DFT results

Compound & Space group & System & measured & Functional & Remark & Result \\
\hline
Sr2Ge & Pnma & - & volume = 33.67 Å³/atom (diffraction) & HSE06+D3 & - & atomic volume 31.6 Å³/atom \\
(1 3 0)-oriented LaGeBi surface & Cmcm & - & - & r2SCAN & on (130), next to Ge and La & r2SCAN H₂* dissociation barrier 0.18 eV; r2SCAN dissociative adsorption energy of H₂ (adjacent fragments) -0.42 eV; r²SCAN transition state energy for dissociative chemisorption of H₂ -0.03 eV \\
Ni₈InB₁₅O₃₂ & P1 & - & - & r2SCAN+U & - & theoretical density 4.68 g/cm^3; energy above the convex hull of competing phases 75 meV/atom \\
ScTi₃N & Pm3̄m & NM calculation & - & r2SCAN & - & atomic volume 15.2 Å³/atom \\